Calculated properties

Ag1 F4 Zn1 (space group P21/c) | a learned potential, on slabs that it relaxed and DFT didn't | mean surface energy of the equilibrium shape, from slabs that a learned potential relaxed and DFT didn't: 0.42 J/m² | share of the equilibrium shape on its main form of face, from slabs that a learned potential relaxed and DFT didn't: 44 % | flatness of the equilibrium shape, from slabs that a learned potential relaxed and DFT didn't: 2 | elongation of the equilibrium shape, from slabs that a learned potential relaxed and DFT didn't: 1.01 | sphericity of the equilibrium shape, from slabs that a learned potential relaxed and DFT didn't: 0.84
Cd1 Ge2 Mg1 N4 (space group Pc) | HSE06+D3 | computed band gap with spin-orbit coupling: 3.06 eV | energy above competing phases: 29 meV/atom
Mg5 O9 Zn4 (space group C2/m) | DFT-r2SCAN | shear modulus: 104 GPa | Young's modulus: 261 GPa
La4AcNi2Pd2In (space group P2/m) | DFT-r2SCAN | shear modulus: 18 GPa | Young's modulus: 48 GPa
Au1 F9 Sn1 (space group P-3) | r2SCAN+rVV10 | density: 5.81 g/cm³ | energy above competing phases: 42 meV/atom | cohesive energy: 3.09 eV/atom
MnAl (space group I41/amd) | r2SCAN, from the Fermi surface | mean plasma frequency: 4.63 eV
La1 Mg2 Ru1 (space group Cmcm), (023) face | DFT-r2SCAN | surface energy: 0.77 J/m2
B4 Fe1 Pr1 (space group Pbam) | DFT-r2SCAN | volume: 10.6 Å³/atom
GaTh2N2 (space group P4/nmm), (110) surface | DFT (LDA) | surface energy: 1.22 J/m2
Cu6SeS2 (space group Fd-3m) | DFT-r2SCAN | volume: 15.3 Å³/atom
N5 Sr1 Zr4 (space group C2/m) | a learned potential, at 300 K with vibrations, on a structure that the potential relaxed and DFT didn't | volume at 300 K with vibrations by a learned potential: 12.85 Å³ per atom
As1 Ni1 Sc1 (space group F-43m) | DFT-r2SCAN | energy of formation: -1.08 eV/atom
NaLaTiO4 (space group P4/nmm) | DFT-r2SCAN | energy of formation: -3.24 eV/atom
Ba2 In2 O6 Sr1 (space group C2/c), (11-2) face | DFT-r2SCAN | surface energy: 0.97 J/m2
Cu1 Na1 O2 (space group C2/m) | DFT-r2SCAN | energy of formation: -1.16 eV/atom
Be2 Cd1 O4 Zn1 (space group Pc), carriers: electrons | HSE06 with spin-orbit coupling where it matters, over all directions | mean electron mass: 0.38 m_e
Cl6 Lu1 Tl1 (space group R-3) | DFT-r2SCAN | energy of formation: -1.67 eV/atom
Au2 Ba1 La1 Zn1 (space group Pmmn) | DFT-r2SCAN | shear modulus: 10 GPa | Young's modulus: 29 GPa
Zr5Ge3O16 (space group C2) | DFT-r2SCAN | volume: 10.8 Å³/atom
As6 Cs1 Sc12 Te9 (space group P-62m) | r2SCAN+rVV10 | bulk modulus: 33 GPa
F16 Ge3 Mo1 O2 Te3 (space group P1) | r2SCAN+rVV10 | shear modulus: 9 GPa | Young's modulus: 25 GPa
manganotapiolite (MnTa2O6) | r2SCANh | volume: 11.7 Å³/atom; vs observed: MnTa2O6 (Pbcn): volume = 11.71 Å³/atom (diffraction)
Li32ScHf15N31 (space group Cm) | DFT-HSE06 | computed band gap with spin-orbit coupling: 1.88 eV
Al1 Mn2 Zn1 (space group P4/mmm) | DFT-r2SCAN | volume: 13.8 Å³/atom